DFT results

| crystal | symmetry | case | theory | remark | result | observed |
|---|---|---|---|---|---|---|
| intermetallic Li3In | I4/mmm, tetragonal | on the lattice of Li3Al | PBEsol | - | density of electronic states g(E) within roughly 0.2 eV on either side of the Fermi level 0.353 states/eV per atom; average electron speed at the Fermi level 7.416 10⁵ m/s | - |
| Ge5Se2Te3 | R-3m, rhombohedral | at 1 GPa | TPSS | - | calculated band-gap energy 0.28 eV | - |
| Si7Ge | P-43m, cubic | - | HSE06 | - | calculated band-gap energy 0.98 eV | - |
| SnMoS4 | P-6m2 | - | PBE+D3(BJ) | without LO-TO splitting | highest optical phonon frequency at Γ 426 cm⁻¹ | - |
| Cd2HgS2Se | P3m1, trigonal | - | Stillinger-Weber (force field) | without LO-TO splitting | highest optical phonon frequency at Γ 369 cm⁻¹ | - |
| thallium scandium fluoride (TlScF4) | P4/mmm, tetragonal | +2% uniaxial strain along [001] | LDA | - | cell volume per atom 16.8 Å3/atom | - |
| manganese oxide (Mn5O8) | C2/m, monoclinic | - | HSEsol | - | maximum local spin moment 4.382 μB | ordered moment = 2.4 μB (for Mn, 9 K, neutron powder diffraction) |
| bcc indium metal | - | - | LDA+SOC | - | density of electronic states g(E) within roughly 0.2 eV on either side of the Fermi level 0.447 states/eV per atom; average electron speed at the Fermi level 14.85 10⁵ m/s | - |
| Lu3AsSe3 | R3m, rhombohedral | - | PBEsol | - | CBM effective mass 0.45 m_0 | - |
| Ga3Al2AsSb4 | Imm2 | +6.75% shear strain between [100] and [001] | PBEsol | - | E(ε) − E(0) 15.47 meV per atom; stress in shear 2.640 GPa | - |
| lead strontium titanium oxide (PbSrTi2O6) | I-42m, tetragonal | - | MACE-MPA-0 (machine-learned potential) | - | formation energy from the elements -2.88 eV per atom | - |
| indium aluminum arsenide (In2AlAs3) | P3m1, trigonal | - | SevenNet-0 (machine-learned potential) | - | formation energy from the elements -0.30 eV per atom | - |
| titanium mononitride | - | +2% uniaxial strain along [001] | r2SCAN+D3(BJ)-ATM | without LO-TO splitting | highest optical phonon frequency at Γ 537 cm⁻¹ | - |
| NaSb | Fd-3m | - | PBEsol | - | formation energy from the elements -0.17 eV per atom | NaSb (P21/c): formation enthalpy = -66.2 kJ/mol |
| LaVO3 | R-3c | - | rSCAN | - | magnetic moment 0.40 Bohr magnetons per atom | - |
| molybdenum cobalt nickel silicide (MoCoNiSi6) | I4mm, tetragonal | +3% biaxial strain in the (001) plane, other dimensions held | PBE | - | mean nearest-neighbour distance 2.382 Å; minimum first-shell coordination distance d_min of Mo 2.630 Å; maximum first-shell bond length around molybdenum 2.680 Å | - |
| Cs4CoGe2O7 | P-1 | - | PBE+U | - | formation energy from the elements -1.94 eV per atom | - |
| LiAsBr4 | C2/m, monoclinic | - | PBE+D3(BJ) | - | Hill-averaged shear modulus G_H 9.81 GPa; Young's modulus (Voigt–Reuss–Hill average) 24.70 GPa; Poisson's ratio ν_H in the Hill approximation 0.259 | - |
| GeSi2C2Sn | Imm2 | - | PBE | - | formation energy from the elements 0.25 eV per atom | - |
| L12 PtCu3 | - | - | optB88-vdW | without LO-TO splitting | highest optical phonon frequency at Γ 221 cm⁻¹ | - |
| Si2GeO6 | C2 | +1.6% biaxial strain in the (010) plane, other dimensions held | HSE06@PBE | - | calculated band-gap energy 6.38 eV | - |
| HfWS8 | P422 | - | PBE | - | wavenumber of the lowest-lying optical phonon at the Brillouin zone centre (negative if imaginary) 116.3 cm⁻¹ | - |
| intermetallic Sr5Al9 | R-3m, rhombohedral | - | PBE | - | density of electronic states g(E) within roughly 0.4 eV on either side of the Fermi level 0.457 states/eV per atom | - |
| zirconium molybdenum selenide (ZrMoSe4) | - | nanosheet | PW91 | - | density of electronic states g(E) within roughly 0.2 eV on either side of the Fermi level 0.559 states/eV per atom | - |